rev-vdW-DF2 predicts that a neutral O interstitial in Au3Cd (space group Pm-3m) (32-atom cell) has a density of states within about 0.4 eV of the Fermi level of 0.304 states/eV per atom.

DFT (PBEsol) predicts that Si2CGe (11-20) (space group P3m1, no. 156) (5.1 Å slab) has a density of states within about 0.2 eV of the Fermi level of 0.446 states/eV per atom.

rVV10 predicts that MgCdZn4O6 (space group P3m1, no. 156) has a calculated widest gap near the Fermi level of 0.238 eV and a calculated gap between filled and empty levels of 0.238 eV.

SCAN predicts that Al2PAs (space group Pmn21, no. 31) (remark: doubtful: it includes the strain energy of another functional's geometry) has an energy of formation of -0.68 eV/atom.

DFT (PBE) predicts that the (110) surface of NbMnN (space group I41md) (6.0 Å film) has a work function of 3.46 eV.

DFT (PBE) gives CoNiB2 (space group P21/m, no. 11) a density of states within about 0.2 eV of the Fermi level of 0.470 states/eV per atom.

HSE06 hybrid DFT predicts that the (010) surface of Na2CoGaO4 (space group C2/m) (7.3 Å film) (remark: doubtful: the step to a band edge, which was taken from another method's bands, may not hold here) has an electron affinity of 2.24 eV.

SevenNet-l3i5+D3(BJ) (machine-learned potential) gives LaI3 (space group R-3, no. 148) a volume of 44.7 Å³/atom.

r2SCAN meta-GGA gives Co substituting for Ti in NaTiO2 (space group R3m) (1 in 7) a density of states within about 0.4 eV of the Fermi level of 0.206 states/eV per atom, a spin polarisation near the Fermi level of 82.13 %, a net spin moment of the cell of 6 μB and a largest spin moment on one atom of 2.012 μB.

PBE+D3(BJ) gives Li2GaAlO4 (0 1 0) (space group C2/m, no. 12) (4.3 Å slab) (remark: doubtful: it includes the strain energy of another functional's geometry) a surface energy of 2.24 J/m2.

DFT (PBE) predicts that Co3ZnF8 (space group P2/m) has an energy of formation of -1.84 eV/atom.

DFT (PBE) gives neutral H in an interstitial position in InGaAl2O6 (space group R3, no. 146) (40-atom simulation cell, with respect to the elemental phases) a defect formation energy of 2.28 eV.

PET-MAD-S 1.6 (machine-learned potential) gives face-centered cubic Au a volume of 17.8 Å³/atom. Experimentally, it has a volume of 16.96 Å³/atom (diffraction).

DFT (PBE) predicts that Zr2CN (10-10) (space group P-3m1, no. 164) (8.4 Å slab) has a mean distance to the nearest neighbour of 2.257 Å, a distance between the film's outermost nuclei of 7.014 Å and a shortest distance between two atoms of 2.205 Å.

r2SCAN meta-GGA predicts that Sc2CO (space group R-3m, no. 166) has an energy of formation of -2.18 eV/atom.

DFT (PBE) predicts that C substituting for N (next to 4 Nb and 2 Ta) in Ta2NbN3 (space group Amm2) (1 in 15) (remark: doubtful: it includes the strain energy of another functional's geometry) has a substitution energy of 1.62 eV.

DFT (PBEsol) predicts that Nb12Al2GaSn (space group Fm-3, no. 202) has a calculated band gap of 0.00 eV.

DFT (PBEsol) predicts that NaLi5Sb2 (space group P3m1, no. 156) has a longitudinal speed of sound in a polycrystal of 4.317 km/s, a transverse speed of sound in a polycrystal of 2.646 km/s and an elastic Debye temperature of 315.3 K.

DFT (PBE) gives O replacing N (next to 3 Ga and 3 Y) in YScGaN3 (space group P3m1, no. 156) (doped at 1 in 12, biaxially strained by -3% in the (0001) plane) a substitution energy of -2.95 eV.

LAK predicts that MgGeAsP (space group I212121, no. 24) (remark: doubtful: it includes the strain energy of another functional's geometry) has an energy of mixing from MgGeP2 and MgGeAs2 in the I-42d structure of 6.942 meV/atom.

SCAN predicts that Si on a lattice site in a sheet of C (1 out of 32) (remark: doubtful) has an ionization energy of 4.48 eV.

DFT-LDA gives TiCoSi (space group Pnma) a density of states within about 0.4 eV of the Fermi level of 0.796 states/eV per atom.

DFT-LDA predicts that ZrTi4N5 (space group I4/m, no. 87) has a density of states within about 0.4 eV of the Fermi level of 0.407 states/eV per atom.

DFT (PBE) predicts that Ga replacing Be in α-quartz BeF2 (space group P3121, no. 152) (1 out of 9) has a lattice constant a of 4.989 Å, a lattice constant c of 5.230 Å and a mean distance from the doped site to its 4 nearest neighbours of 1.979 Å.

DFT (PBEsol) gives the (010) surface of Fe3CoPdNi (space group Cm) (3.6 Å film) a net moment of 1.97 μB/atom.

DFT (PBE) gives RuNi (1 1 0) (space group P4/mmm, no. 123) (16.5 Å slab) a calculated band gap of 0.00 eV.

r2SCAN meta-GGA gives a (001) film of CoNiGeSi (about 9 Å thick (on the ordered crystal's own axes), with Ir for the outermost Co) a density of states within about 0.2 eV of the Fermi level of 0.294 states/eV per atom.

MS2 gives K2WCl6 (space group Fm-3m, no. 225) (remark: doubtful: it includes the strain energy of another functional's geometry) an energy of formation of -1.40 eV/atom. Measurements on it find a formation enthalpy of -1380 kJ/mol, or -1.589 eV/atom (single crystal, 298 K).

PBE+D3(BJ) gives WMo2S6 (space group Cm, no. 8) a lattice constant a of 12.14 Å, a lattice constant b of 3.154 Å and a lattice constant c of 9.438 Å.

DFT (PBEsol) predicts that As substituting for Si in HfPdSi (space group Pnma) (12.5% As) has a lattice constant a of 6.519 Å, a lattice constant b of 3.868 Å, a lattice constant c of 7.529 Å, a mean distance from the doped site to its 9 nearest neighbours of 2.676 Å and a change in volume per atom of 0.592 %.

DFT (PBE) gives Na3LiCl4 (space group P-43m, no. 215) a density of 1.625 g/cm³, a mean distance to the nearest neighbour of 2.528 Å, a lattice constant a of 6.059 Å and a mean distance from Cl to its 4 nearest neighbours of 2.628 Å.

DFT (PBE) predicts that Au4BrCl3 (space group Imm2) has a calculated band gap of 2.00 eV.